First-principles data

When PdSe2 (space group Pa-3) is calculated with DFT-PBE, the electronic DOS in a window of about ±0.4 eV centered on the Fermi energy is 0.564 states/eV per atom.
When Al2NiAg (space group R3m) is calculated with DFT-PBE, the mass density is 6.071 g/cc, the mean nearest-neighbour distance is 2.599 Å, the lattice parameter a is 2.853 Å, the lattice constant c is 25.66 Å and the mean Ni-site bond distance (CN = 12) is 2.720 Å.
We ran HSE03 on Al2GaScO6 (space group R32) (R32 configuration, 25% heteroatomic pairs) (remark: doubtful: it includes the strain energy of another functional's geometry) and found that its energy per atom referenced to the R3 atomic arrangement is 11.29 meV per atom.
When In2Mn6CN (space group P4/mmm) (ε_biax = -1% in the (001) plane) is calculated with DFT-PBEsol (remark: doubtful), the E_strain is 3.888 meV per atom.
We ran DFT (LDA) on AlIn4P4As (space group Imm2) and found that its computed smallest direct gap is 0.666 eV.
When SiP2O7 (space group P63/m) (initial space group P63/m) is calculated with DFT-PBEsol, the volume per atom is 11.7 Å3/atom. Measurements on SiP2O7 (P21/c) find a volume of 11.01 Å³/atom (diffraction).
We ran DFT-PBEsol on VTaO5 (space group Pm) and found that its hole effective mass m_h* harmonically averaged over directions is 1.944 m_e.
We ran DFT-PBE on TaScB4 (space group Pmmm) (ε_biax = -1% in the (001) plane) and found that its lattice parameter a is 3.068 Å, its b-axis length is 3.361 Å, its lattice constant c is 5.401 Å, its mass density is 8.024 g/cc, its mean nearest-neighbour distance is 2.000 Å and its minimum distance from B to its nearest neighbors is 1.777 Å.
When Nb3TaN4 (space group R-3m) (at p = 1.5 GPa) is calculated with DFT-PBEsol, the lattice parameter a is 3.086 Å, the lattice constant c is 30.43 Å, the mass density is 10.24 g/cc, the mean nearest-neighbour distance is 2.179 Å, the minimum distance from Ta to its nearest neighbors is 2.165 Å and the longest Ta bond length in the first coordination shell is 2.165 Å.
When Pb2CaSb2 (space group I4/mmm) (at p = 4 GPa) is calculated with revPBE, the electronic DOS in a window of about ±0.2 eV centered on the Fermi energy is 0.436 states/eV per atom.
We ran DFT-PBE on NbKH3 (space group Pm-3m) (+2% biaxial (111) strain at constant perpendicular cell length) and found that its min. optical phonon freq. at Γ (imag. as negative) is 164.0 cm^-1.
When PdFe2 (space group P-3m1) is calculated with PET-OMat-S (machine-learned potential), the volume per atom is 13.3 Å3/atom.
When WReSe4 (space group P-6m2) is calculated with PBE+D3(BJ), the net magnetic moment μ is 0.06 Bohr magnetons per atom.
We ran DFT-PBEsol on Ni3TeO6 (space group R3) (ε_biax = -1% in the (0001) plane) and found that its max. atomic spin moment m_s is 1.451 Bohr magnetons, its E_strain is 2.071 meV per atom and its average in-plane stress (tensile positive) is -3.018 GPa. As measured, Ni3TeO6 (R3) has an ordered moment of 1.93 μB (for Ni, taken as equal on the three Ni sites, at 1.5 K, by neutron diffraction, on a powder).
We ran rev-vdW-DF2 on Al2In2N3Sb (space group P3m1) (at p = 0.5 GPa) and found that its electronic DOS in a window of about ±0.2 eV centered on the Fermi energy is 0.151 states/eV per atom.
We ran DFT (LDA) on NbTiSr2O6 (space group P4/mmm) and found that its volume per atom is 12.1 Å3/atom.